Simulation summary

When orthorhombic HfO8Sn2Ti (Imm2, #44) is calculated with MACE-MPA-0+D3(BJ) (machine-learned potential), the cell volume per atom is 12.0 Å³/atom. We ran LDA on tetragonal Bi2O2S (I4/mmm, #139) and found that its cell volume per atom is 17.3 Å³/atom. When clinocervantite (O2Sb) is calculated with SevenNet-l3i5 (machine-learned potential), the cell volume per atom is 13.7 Å³/atom. When it is measured, the volume is 12.66 Å³/atom (diffraction). We ran LDA on RuTi (Pm-3m) and found that its cell volume per atom is 13.8 Å³/atom. When RuTi (Pm-3m) is measured, the volume is 14.47 Å³/atom (diffraction). We ran GGA-PBE on HfGe2SiO8 (Pm) and found that its cell volume per atom is 10.1 Å³/atom. We ran LAK on Rb2CrF6 (Fm-3m) and found that its cell volume per atom is 16.4 Å³/atom. In experiments on it, the volume is 17.20 Å³/atom (diffraction). We ran GGA-PBEsol on wurtzite-derived N2SiZn and found that its cell volume per atom is 10.3 Å³/atom. We ran PET-OMat-S (machine-learned potential) on tetragonal HfNbO4 (P4/mmm, #123) and found that its cell volume per atom is 10.8 Å³/atom. We ran GGA-PBEsol on hexagonal AsCs2ScSe (P-6m2, #187) and found that its cell volume per atom is 38.9 Å³/atom. When trigonal C2SiZr (P3m1, #156) is calculated with GGA-PBEsol, the cell volume per atom is 13.2 Å³/atom. We ran SevenNet-0 (machine-learned potential) on InGaSbAs (R3m) and found that its cell volume per atom is 29.8 Å³/atom. When Pb3S2Se (Immm) is calculated with r²SCAN+rVV10, the cell volume per atom is 27.1 Å³/atom. When orthorhombic HfMoSi (Pnma, #62) is calculated with GGA-PBEsol, the cell volume per atom is 16.2 Å³/atom. We ran r²SCAN on monoclinic Al2GaN4Y (C2/m, #12) and found that its cell volume per atom is 10.2 Å³/atom. We ran PET-OMat-S (machine-learned potential) on cubic BaCa (Pm-3m, #221) and found that its cell volume per atom is 53.3 Å³/atom. We ran GGA-PBE on tetragonal Al2As2GaP (I-4m2, #119) and found that its cell volume per atom is 22.7 Å³/atom.